Calculated properties

According to PET-OMat-S (machine-learned potential), tetragonal RbNaMgCl4 in I4mm, #107 (remark: without LO-TO splitting) has a highest zone-center phonon of 272 cm⁻¹.

At the PET-OMat-S (machine-learned potential) level, trigonal B4N2PAs in P3m1, #156 (remark: without LO-TO splitting) shows a highest zone-center phonon of 995 cm⁻¹.

At the HISS level, NbAuAg in Cmme shows a calculated band gap of 0.00 eV.

According to MACE-MPA-0 (machine-learned potential), trigonal RbCu3O2 in P-3m1, #164 has a volume of 20.2 Å³ per atom.

According to SevenNet-l3i5 (machine-learned potential), monoclinic GeSnSTe in C2/m, #12 has a lowest optical phonon at the zone centre (negative if imaginary) of -80.78 cm⁻¹.

According to PET-OMAD-S+D3(BJ) (machine-learned potential), trigonal Mg2H2O3 in P-3m1, #164 (-1% uniaxial strain along [11-20]) has an energy relative to the unstrained cell of 0.525 meV/atom and a uniaxial stress, positive in tension of -2.049 GPa.

According to RS-DDH, cubic Rb2ZrBr6 in Fm-3m, #225 (on the lattice of Rb2ZrCl6) has a calculated smallest direct gap of 4.468 eV.

According to DFT (PBEsol), rhombohedral CdY4Zn2Al in R-3m, #166 has a formation energy of -0.37 eV per atom.

According to PET-OMAD-S (machine-learned potential), tetragonal SrSnC in P4/nmm, #129 has a formation energy of 0.35 eV per atom.

At the DFT (r2SCAN) level, monoclinic Mg3Cu6AlGa2 in C2/m, #12 shows a volume of 13.9 Å³ per atom.

According to hybrid DFT (HSE06), orthorhombic W2TaAl3 in Cmmm, #65 has a lowest optical phonon at the zone centre (negative if imaginary) of 81.55 cm⁻¹.

At the HSE12s level, Zn3BiI3 in Pm shows a calculated band gap of 1.05 eV.

According to DFT (PBEsol), L11 PdPt has a density of states within about 0.2 eV of the Fermi level of 1.883 states/eV per atom, a mean Fermi velocity of 3.484 10⁵ m/s, a Drude plasma energy (mean over directions) of 7.755 eV, a Drude plasma energy (in the basal plane) of 7.957 eV, a Drude plasma energy (along c) of 7.336 eV and a resistivity times mean free path, ρλ (mean over directions) of 4.168 10⁻¹⁶ Ω m².

At the DFT (PBEsol) level, rhombohedral BaCu4P2 in R-3m, #166 shows a volume of 16.1 Å³ per atom.

According to HSEsol, Hf4PtS6Se4 in P3m1 has a calculated band gap of 0.96 eV.

At the hybrid DFT (HSE06) level, alpha-WSnO4 (+0.5% biaxial strain in the (001) plane) shows a volume of 14.0 Å³ per atom. Experimentally, unstrained WSnO4 (Pnna) has a volume of 13.65 Å³/atom (diffraction).

At the MS-B86bl level, rhombohedral VInO2 in R-3m, #166 shows a formation energy of -1.69 eV per atom.

According to hybrid DFT (HSE06), TaRu5Al4 in P4/mmm (remark: without LO-TO splitting) has a highest zone-center phonon of 373 cm⁻¹.

At the r2SCAN+D3(BJ) level, rhombohedral In3Ga4P6As in R3m, #160 (-1.5% biaxial strain in the (0001) plane) shows an energy relative to the unstrained cell of 5.499 meV/atom and a mean in-plane stress, positive in tension of -2.655 GPa.

According to DFT (LDA), HfSc3Ta4Ga4 in I4mm has a density of states within about 0.4 eV of the Fermi level of 0.779 states/eV per atom.

At the DFT (PBEsol) level, orthorhombic HgZn3S2Se2 in Pmm2, #25 shows a lowest optical phonon at the zone centre (negative if imaginary) of 29.13 cm⁻¹.

At the hybrid DFT (HSE06) level, tetragonal CaRhNiSi2 in I-4m2, #119 (+2.4% uniaxial strain along [110], other dimensions held) (remark: without LO-TO splitting) shows a highest zone-center phonon of 366 cm⁻¹.

According to Stillinger-Weber (force field), tetragonal CdZn3Se4 in P-4m2, #115 (+0.75% biaxial strain in the (110) plane) has a lowest optical phonon at the zone centre (negative if imaginary) of 62.81 cm⁻¹.

At the DFT (r2SCAN) level, trigonal InAl5As3Sb3 in P3m1, #156 (-1% biaxial strain in the (11-20) plane) shows a volume of 26.7 Å³ per atom.

According to DFT (PBEsol), tetragonal RbNaZn2P2 in P4mm, #99 has an electron effective mass of 0.11 electron masses.

At the DFT (r2SCAN) level, tetragonal SrFeCoSi2 in I-4m2, #119 (+2.25% biaxial strain in the (001) plane) shows a strain normal to the (001) plane of -2.005 %.

At the r2SCAN+SOC level, orthorhombic Sc2Se2Te in Immm, #71 shows a hole mass (harmonic mean over directions) of 0.253 m_e.

At the vdW-DF-cx level, orthorhombic WRuAl2 in Ama2, #40 (on the lattice of WRuIr2) (remark: doubtful) shows a density of states within about 0.2 eV of the Fermi level of 0.586 states/eV per atom.

According to DFT (PBEsol), monoclinic Nb4TaTi3Si4 in C2/m, #12 has a formation energy of -0.64 eV per atom.

According to PBEsol+DMFT, cubic PdMn7 in Fm-3m, #225 (-2% biaxial strain in the (001) plane) has a largest lasting moment of a d shell in the paramagnet of 1.039 μB, a largest instantaneous moment of a d shell of 2.310 μB and a mass enhancement of the quasiparticles of 2.254.

According to PBEsol+SOC, RbSnH in P21/m (on the lattice of KSnH) has a lowest optical phonon at the zone centre (negative if imaginary) of 64.56 cm⁻¹.

At the DFT (r2SCAN) level, Mg2CdS3 in Cc shows a lowest optical phonon at the zone centre (negative if imaginary) of 55.58 cm⁻¹, a mean electronic relative permittivity of 4.245 and a long-wavelength refractive index (mean over directions) of 2.060.